DFT results

[HSE] MnBa₂N₃ [#2]: magnetic moment = 0.00 μB/atom
[LDA] Pd₄SrO₈ [#166] (remark: doubtful: it includes the strain energy of another functional's geometry): formation energy = -1.06 eV/atom
[GGA-PBEsol] PdAuIn [Imma] (remark: doubtful): density of states within about 0.2 eV of the Fermi level = 0.258 states/eV per atom
[PBEsol+DMFT] AgPdV₂ [#123]: largest lasting moment of a d shell in the paramagnet = 0.856 μB, largest instantaneous moment of a d shell = 2.188 μB, mass enhancement of the quasiparticles = 1.782
[r²SCAN] AlFe₃Mo₂ [#123] (remark: doubtful): formation energy = 0.10 eV/atom
[optB88-vdW] IrY₄Se₃ [#65], cell parameters taken from Y₄IrS₃: density of states within about 0.2 eV of the Fermi level = 0.623 states/eV per atom
[HSE06+D3] C₂Cl₄N₃P [#63], at a pressure of 2 GPa: lattice constant a = 6.789 Å, lattice constant b = 12.57 Å, lattice constant c = 8.349 Å, density = 2.227 g/cm³, mean distance to the nearest neighbour = 1.548 Å, shortest distance from P to its first shell of neighbours = 1.607 Å
[HLE17] Hg₅Se₂Te₃ [#71]: density of states within about 0.2 eV of the Fermi level = 0.540 states/eV per atom
[PET-OMat-S (machine-learned potential)] In₂NiLu [#63]: volume = 20.3 Å³/atom
[HSE] Ba₄SSe₃ [#65]: volume = 35.5 Å³/atom
[r²SCAN] 2H-CuYO₂ [#194] (remark: doubtful): hole mass (harmonic mean over directions) = 4.426 m_e
[HSE] Sn₂CuCo₉ [#164]: computed band gap = 0.00 eV
[MACE-MPA-0 (machine-learned potential)] Zr₄HfCN₄ [#160], +0.5% strain applied along the [1-100] axis: energy relative to the unstrained cell = 0.337 meV/atom, uniaxial stress, positive in tension = 1.764 GPa
[BEEF-vdW] Hf4Mn [Ibam], +0.5% biaxial strain in the (001) plane: magnetic moment = 0.15 μB/atom
[HSE06+D3] C₈H₁₂N₄ [#2]: volume = 9.4 Å³/atom [expt.: volume 9.86 Å³/atom (183 K, diffraction)]
[r²SCAN] Pd₂Ta₅ [#139]: volume = 17.1 Å³/atom